When AlB5N6 (P-62m) is calculated with GFN1-xTB (tight binding), the V/N is 10.2 Å³/atom.

We ran revTPSS on orthorhombic Pb₃SnZr₂O₉ (Cmmm) (P = 12 GPa) and found that its V/N is 13.3 Å³/atom.

When tetragonal Ti₃VO₈ (P4̄m2) is calculated with GGA-PBE, the V/N is 11.5 Å³/atom.

When orthorhombic PdAuCu₂Sn₂ (Cmcm) is calculated with PET-OMAD-S (machine-learned potential), the V/N is 17.0 Å³/atom.

When monoclinic Ge₅SnSiC₅ (Pm) (-0.5% [010] uniaxial strain) is calculated with GGA-PBEsol, the V/N is 13.8 Å³/atom.

We ran r²SCAN+SOC on rhombohedral Pb₃ZnS₄ (R3̄m) (P = 6 GPa) and found that its V/N is 21.8 Å³/atom.

We ran GFN1-xTB (tight binding) on CSi7 (Pm) and found that its V/N is 18.9 Å³/atom.

We ran rigid-ion Morse (force field) on tetragonal Ba₃ZrTi₂O₉ (P4mm) (P = 5 GPa) and found that its V/N is 13.2 Å³/atom.

We ran PBE+D3(BJ) on orthorhombic GaB₃N₃P (Pmm2) and found that its V/N is 11.8 Å³/atom.

We ran r²SCAN on rhombohedral AlBN₂ (R3m) ((0001) in-plane biaxial strain of +2%) and found that its V/N is 8.5 Å³/atom.

When unstrained SnSe2 (P-3m1) is measured, the volume is 25.74 Å³/atom (diffraction). When 1T-SnSe2 (P-3m1) (+1% uniaxial strain along [1-100]) is calculated with PBE+D3(BJ), the V/N is 25.7 Å³/atom.

As measured, MnSe (P63mc) has a volume of 24.70 Å³/atom (diffraction). We ran GGA-PBEsol on hexagonal manganese selenide (MnSe) (P6₃/mmc) and found that its V/N is 17.7 Å³/atom.